According to r²SCAN, Na substituting for Ca in Ca2Rh3CuSb4 (space group C222) (1 in 6) has a lattice parameter along the a axis of 6.382 Å, a lattice parameter b of 6.386 Å, a unit cell dimension c of 10.51 Å, a doped-site bond distance d$_{avg}$, averaged over the 18 nearest neighbours of 3.521 Å and a relative change in volume per atom of 0.025 %.
According to r²SCAN, As substituting for S in MgZnS2 (space group P-4m2) (1 in 16) has a lattice parameter along the a axis of 3.899 Å, a unit cell dimension c of 5.619 Å, a doped-site bond distance d$_{avg}$, averaged over the 4 nearest neighbours of 2.513 Å and a relative change in volume per atom of 1.225 %.
According to r²SCAN, scandium indium sulfide (ScIn$_{3}$S$_{6}$) (space group R3) has a lattice parameter along the a axis of 6.570 Å and a unit cell dimension c of 17.70 Å.
At the r²SCAN level, TiB (space group Pnma) shows a lattice parameter along the a axis of 6.104 Å, a lattice parameter b of 3.047 Å and a unit cell dimension c of 4.556 Å. In experiments on it, a = 6.12, b = 3.06, c = 4.56 Å (diffraction, on the paper's own axes).
At the r2SCAN+D3(BJ) level, bromine incorporated on the chlorine sublattice (Br$_\text{Cl}$) (site 2 of 2) in titanium mercury chloride (Ti$_{2}$HgCl$_{4}$) (space group C2/m) (12.5% Br doping) shows a lattice parameter along the a axis of 18.48 Å, a unit cell dimension c of 5.885 Å, a doped-site bond distance d$_{avg}$, averaged over the 3 nearest neighbours of 2.650 Å and a relative change in volume per atom of 2.954 %.
At the r²SCAN level, Mn substituting for Fe in V6FeIr (space group Pm-3) (1 in 4) shows a lattice parameter along the a axis of 4.693 Å, a doped-site bond distance d$_{avg}$, averaged over the 12 nearest neighbours of 2.613 Å and a relative change in volume per atom of 0.140 %.
At the r²SCAN level, molybdenum incorporated on the phosphorus sublattice (Mo$_\text{P}$) in CuN$_{2}$P (space group I$\bar{4}$2d) (6.25% Mo doping) shows a lattice parameter along the a axis of 4.462 Å, a unit cell dimension c of 7.824 Å, a doped-site bond distance d$_{avg}$, averaged over the 4 nearest neighbours of 1.919 Å and a relative change in volume per atom of 1.763 %.
According to r²SCAN, O substituting for N in LaNiN (space group P42/mmc) (1 in 8) has a lattice parameter along the a axis of 3.694 Å, a unit cell dimension c of 7.233 Å, a doped-site bond distance d$_{avg}$, averaged over the 2 nearest neighbours of 1.891 Å and a relative change in volume per atom of 0.042 %.